Ru (space group Fm-3m) was studied in CHGNet 0.3.0 (machine-learned potential), where its average volume per atom equals 14 Å³ per atom. When Ru (P63/mmc) is measured, the volume is 13.55 Å³/atom (diffraction).
LaTi2AlO6 (space group Pmn21) was studied in MACE-MPA-0 (machine-learned potential), where its average volume per atom equals 11 Å³ per atom.
ordered Mg0.5Zn0.5Se0.5Te0.5 (space group R3m) was studied in GGA-PBEsol, where its average electron effective mass equals 0.13 mₑ.
NbS2Cl2 (space group C2/m) was studied in r²SCAN+D3(BJ), where its lattice parameter along the a axis equals 6.246 Å, its b equals 11.09 Å, its unit-cell edge length c equals 6.634 Å, its volumetric mass density equals 3.526 g/cc, its average nearest-neighbor distance ⟨dNN⟩ equals 2.322 Å and its β (conventional cell) equals 110.9 degrees. When NbS2Cl2 (C2/m) is measured, a = 6.278, b = 11.091, c = 6.693 Å (crystal structure determination, on the paper's own axes) and the density is 3.45 g/cm³ (monoclinic, X-ray density).
Within MACE-MPA-0 (machine-learned potential), cubic SrF2 ((110)-plane biaxial strain: +0.8%) is found to have an energy relative to the unstrained structure of 0.774 meV atom⁻¹ and a mean in-plane stress σ∥ (positive = tensile) of 0.905 GPa.
ordered Mg0.5Zn0.5Al2O4 (space group Cm) ((001)-plane biaxial strain: -0.75%) was studied in r²SCAN, where its lattice parameter along the a axis equals 16.80 Å, its b equals 3.036 Å, its unit-cell edge length c equals 5.323 Å, its volumetric mass density equals 4.003 g/cc, its average nearest-neighbor distance ⟨dNN⟩ equals 1.883 Å and its distance from aluminum to the closest atom in its first coordination shell equals 1.762 Å.
Within PBE+D3(BJ), ordered In0.5Al0.5Bi (space group P3m1) (remark: doubtful) is found to have a density of states N(E) averaged over approximately EF ± 0.2 eV of 0.037 states/eV per atom.
Ge2SbNbO6 (space group Amm2) was studied in GGA-PBE, where its average electron effective mass equals 0.45 mₑ.
Within GGA-PBE, HfTi5N6 (space group P-1) (-1.2% biaxial strain in the (100) plane) (remark: doubtful: it relaxed to a cell whose proportions differ from the given one's by over 8%) is found to have a calculated band gap of 0.0 eV.
beta-quartz SiO2 ((0001)-plane biaxial strain: -1.6%) was studied in r²SCAN, where its average volume per atom equals 13 Å³ per atom. Experimentally, unstrained SiO2 (P6222) has a volume of 13.23 Å³/atom (diffraction).
Within GGA-PBE, 8H-ZnS (space group P63mc) ((0001)-plane biaxial strain: -0.8%) is found to have an average volume per atom of 20 Å³ per atom. Experimentally, unstrained ZnS (8-layer polytype, P63mc) has a volume of 19.71 Å³/atom (diffraction).
Within GGA-PBEsol, LiZnP (space group F-43m) is found to have a bulk elastic modulus of 70 GPa.
Hf2CoNi2Si4 (space group Imm2) was studied in GGA-PBE, where its average volume per atom equals 16 Å³ per atom.
Within GGA-PBEsol, CuAsF4 (space group Cmmm) (P = 8 GPa) is found to have a magnetization M of 0.0 Bohr magnetons per atom.
H3ScO3 (space group P21/c) was studied in PBE+D3(BJ), where its average volume per atom equals 9 Å³ per atom.
Within GGA-PBE, HgO (space group P63mc) (remark: without LO-TO splitting) is found to have a highest phonon wavenumber at q = 0 (without LO–TO splitting) of 369 cm-1.
Within GGA-PBE, ordered MoS0.5SeTe0.5 (space group P3m1) (P3m1 atomic arrangement with 27% mixed pairs) (remark: doubtful: it includes the strain energy of another functional's geometry) is found to have a relative energy vs. the P3m1 ordering with 31% heteroatomic pairs of -2.738 meV atom⁻¹.
cuprostibite (Cu2Sb) ((001)-plane biaxial strain: -1.5%) was studied in r²SCAN, where its average volume per atom equals 16 Å³ per atom. Experimentally, unstrained Cu2Sb (P4/nmm) has a volume of 16.28 Å³/atom (diffraction).
ordered CoNiSi0.5Ge0.5 (space group P-6m2) (P = 6 GPa) was studied in GGA-PBE, where its density of states N(E) averaged over approximately EF ± 0.2 eV equals 0.713 states/eV per atom.
Within GGA-PBEsol, ordered YSc0.5In0.5N2 (space group P2/m) ((001)-plane biaxial strain: -2.4%) is found to have an average volume per atom of 13 Å³ per atom.
ordered Hf0.5Zr0.25Ti0.25S2 (space group P2/m) (+4.5% uniaxial deformation along [010]) was studied in r²SCAN+rVV10 (remark: without LO-TO splitting), where its highest phonon wavenumber at q = 0 (without LO–TO splitting) equals 346 cm-1.
rhombohedral Sb (space group R-3m) ((0001)-plane biaxial strain: -1%) was studied in SevenNet-0 (machine-learned potential) (remark: without LO-TO splitting), where its highest phonon wavenumber at q = 0 (without LO–TO splitting) equals 140 cm-1. In experiments on unstrained Sb (rhombohedral beta-phase (grey arsenic type), R-3m), the highest zone-centre phonon is 149.2 cm⁻¹ (Raman spectroscopy).
MoCo2Al (space group P4/mmm) was studied in DFT-LDA, where its density of states N(E) averaged over approximately EF ± 0.2 eV equals 1.120 states/eV per atom and its mean Fermi velocity ⟨vF⟩ equals 2.471 10⁵ m/s.
Sr2AsF (space group P4/mmm) was studied in DFT-LDA, where its average volume per atom equals 25 Å³ per atom.
VCl2 (space group C2/m) was studied in PBE+D3(BJ), where its distance from vanadium to the closest atom in its first coordination shell equals 2.448 Å and its first-shell V bond distance (max.) equals 2.458 Å.
Within rVV10, ordered WSe0.5Te1.5 (space group P3m1) ((0001)-plane biaxial strain: +1.2%) is found to have a strain component in the direction normal to (0001) of -0.629 %.
ScTaFeCo (space group P4mm) was studied in GGA-PBEsol, where its density of states N(E) averaged over approximately EF ± 0.2 eV equals 0.668 states/eV per atom, its mean Fermi velocity ⟨vF⟩ equals 2.753 10⁵ m/s, its spin polarisation near the Fermi level equals 45.51 % and its largest local magnetic moment (spin contribution) equals 0.711 Bohr magnetons.
Within rev-vdW-DF2, PbZnSe2 (space group Cm) is found to have a formation energy of -0.4 eV atom⁻¹.
Within GGA-PBE, ScY2AlO6 (space group R3) is found to have an average volume per atom of 12 Å³ per atom.
TaN (space group P63/mmc) ((0001)-plane biaxial strain: -1.5%) was studied in r²SCAN, where its average volume per atom equals 11 Å³ per atom. Experiment gives unstrained TaN (P63/mmc) a volume of 9.89 Å³/atom (diffraction).
Within HSE06@PBE, Ba2SnZrO6 (space group P4/mmm) is found to have a calculated band gap of 4.0 eV. Experiment gives BaZr0.5Sn0.5O3 (alloy, Pm-3m) a band gap of 4.2 eV (UV-vis diffuse reflectance at room temperature).
Within GGA-PBEsol, Nb2MoRu9 (space group P4/mmm) (at 2 GPa) is found to have an average volume per atom of 14 Å³ per atom.